First-principles data

CsRbK$_{4}$Cl$_{6}$ [C2/m, No. 12]
functional: LDA
electron effective mass: 0.41 m_0

PtCoCu$_{6}$ [P4/mmm, No. 123], +0.8% isotropic strain within the (001) plane
functional: PBEsol
volume: 11.8 Å^3/atom

Ge$_{3}$Si$_{2}$C [P3m1, No. 156], under 8 GPa
functional: HSE06
computed E$_{g}$: 0.00 eV

Ba$_{6}$Bi$_{3}$N$_{2}$ [I4/mmm, No. 139]
functional: PBEsol
softest optical mode frequency at q = 0 (negative if unstable): 22.08 1/cm

V$_{2}$GaS$_{4}$ [I4$_{1}$/amd, No. 141], ε_[110] = -1%, uniaxial
functional: PBEsol
⟨ε$_{⊥}$⟩: 0.361 %

orthorhombic LaInO$_{3}$, +2.4% isotropic strain within the (001) plane
functional: r²SCAN
volume: 14.4 Å^3/atom
experiment: unstrained LaInO3 (Pnma): volume = 13.97 Å³/atom (295 K, diffraction)

NbZr$_{3}$Se$_{6}$Te$_{2}$ [P3m1, No. 156]
functional: r²SCAN+rVV10
DOS within ~0.4 eV of E$_{F}$: 0.442 states/eV per atom

CaV$_{2}$O$_{4}$ [Fd$\bar{3}$m, No. 227]
functional: r²SCAN
formation energy: -2.79 eV atom⁻¹

PbCdS2 [P3m1], on the lattice of PbCdSe2
functional: PBEsol
remark: doubtful
hole eff. mass (directional harmonic avg.): 0.857 m_0

AsP3 [R3m], -0.75% biaxial strain in the (0001) plane
functional: rev-vdW-DF2
remark: doubtful: it relaxed to a cell whose proportions differ from the given one's by over 8%
DOS within ~0.2 eV of E$_{F}$: 0.182 states/eV per atom
average Fermi velocity: 6.535 10⁵ m/s
E$_{strain}$: 0.985 meV per atom
direction-averaged in-plane stress σ$_{ip}$ (positive for tension): -1.037 GPa

CaRhO6Br [P312], -2.4% biaxial strain in the (0001) plane
functional: B1WC
computed E$_{g}$: 2.55 eV

In8As7Sb [P-4m2], +1.2% biaxial strain in the (001) plane
functional: HSE06
remark: doubtful: the k-mesh, or the interpolation on it, may be too coarse
E$_{strain}$: 2.860 meV per atom
direction-averaged in-plane stress σ$_{ip}$ (positive for tension): 1.186 GPa

ordered Ga$_{0.625}$Al$_{0.375}$P [Amm2, No. 38], ε_[001] = -1%, uniaxial
functional: MACE-MPA-0 (machine-learned potential)
volume: 20.8 Å^3/atom

SnPt2O6 [C2/m]
functional: r²SCAN+D3(BJ)
remark: doubtful
electron effective mass: 0.97 m_0

Y$_{4}$As$_{3}$Bi [Cmmm, No. 65]
functional: PET-OMat-S (machine-learned potential)
bulk modulus B$_{0}$: 68 GPa

CsNa$_{2}$Sb [Fm$\bar{3}$m, No. 225]
functional: LDA
bulk modulus B$_{0}$: 22 GPa